According to HSE06, a neutral P monovacancy in Ag₃MnP₂O₈ [P1̄] (simulation box of 42 atoms) (remark: doubtful) has a computed maximum gap around the Fermi energy of 1.403 eV, a computed energy separation between the highest filled and lowest empty states of 1.403 eV, a total magnetic moment per cell of 7 Bohr magnetons and a largest local magnetic moment (spin contribution) of 3.357 Bohr magnetons.

Measurements on undoped ZnV2O6 (C2/m) find a band gap of 2.09 eV (powder, diffuse reflectance). According to DD-r²SCANH, a neutral Zn-on-V antisite (7-fold site) in ZnV2O6 [Amm2] (36-atom cell) (remark: doubtful) has a computed maximum gap around the Fermi energy of 1.935 eV.

At the optB88-vdW level, a Sb atom occupying an As lattice site in RuAsTe [P1̄] (site fraction 1/12) shows a computed maximum gap around the Fermi energy of 0.850 eV and a computed energy separation between the highest filled and lowest empty states of 0.850 eV.

When TiO2 (I41/amd) is measured, the band gap is 3.2 eV (anatase). At the HSE06 level, anatase TiO₂ shows a computed maximum gap around the Fermi energy of 3.656 eV and a computed energy separation between the highest filled and lowest empty states of 3.656 eV.

At the PBE0 level, Sn4GeSSe9 [P1] shows a computed maximum gap around the Fermi energy of 1.315 eV and a computed energy separation between the highest filled and lowest empty states of 1.315 eV.

At the HSE06 level, rhombohedral perovskite KNbO₃ shows a computed maximum gap around the Fermi energy of 3.826 eV and a computed energy separation between the highest filled and lowest empty states of 3.826 eV.

In the lab, undoped ZnS (6H, P63mc) shows a band gap of 3.84 eV. According to HSE06, Sc substituting for Zn (site 2 of 3) in 6H-ZnS [P63mc] (1 in 18) (remark: doubtful: the k-mesh, or the interpolation on it, may be too coarse) has a computed maximum gap around the Fermi energy of 3.218 eV and a largest local magnetic moment (spin contribution) of 0.443 Bohr magnetons.

At the HSE06 level, SrSn₂As₂ [R3̄m] shows a computed maximum gap around the Fermi energy of 0.249 eV and a computed energy separation between the highest filled and lowest empty states of 0.249 eV.

In experiments on InGaO3 (β-Ga2O3 type, C2/m), the band gap is 3.3 eV (approximate). At the r²SCAN0 level, InGaO₃ II shows a computed maximum gap around the Fermi energy of 4.375 eV and a computed energy separation between the highest filled and lowest empty states of 4.375 eV.

According to HSE06, FrRb₃Te₂ [P4̄m2] has a computed maximum gap around the Fermi energy of 2.353 eV and a computed energy separation between the highest filled and lowest empty states of 2.353 eV.

When undoped SiO2 (phase not stated) is measured, the band gap is 9.0 eV (indirect). According to HSE12s, Se substituting for Si (site 2 of 2) in coesite (SiO2) [C2/c] (1 in 8) has a computed maximum gap around the Fermi energy of 5.755 eV and a computed energy separation between the highest filled and lowest empty states of 5.755 eV.

At the HSE06 level, a neutral Sc monovacancy (site 3 of 3) in YSc₆InN₈ [P4/mmm] (simulation box of 32 atoms) (remark: doubtful) shows a computed maximum gap around the Fermi energy of 0.805 eV and a total magnetic moment per cell of 3 Bohr magnetons.

At the HSE12s level, Pb substituting for As in a sheet of AsP3 (1 in 12) shows a computed maximum gap around the Fermi energy of 1.108 eV, a total magnetic moment per cell of 1 Bohr magnetons and a largest local magnetic moment (spin contribution) of 0.173 Bohr magnetons.

According to HSE06, In₂Ga₄BP₇ [Cm] has a computed maximum gap around the Fermi energy of 1.485 eV and a computed energy separation between the highest filled and lowest empty states of 1.485 eV.

According to sX-LDA, Cd₃ZnS₂Se₂ [Amm2] has a computed maximum gap around the Fermi energy of 0.764 eV and a computed energy separation between the highest filled and lowest empty states of 0.764 eV.

According to HSE06+D3(BJ), a neutral vanadium-on-W antisite defect (site 1 of 2) in W₂VReS₈ [Pmm2] (simulation box of 24 atoms) has a computed maximum gap around the Fermi energy of 0.506 eV and a computed energy separation between the highest filled and lowest empty states of 0.000 eV.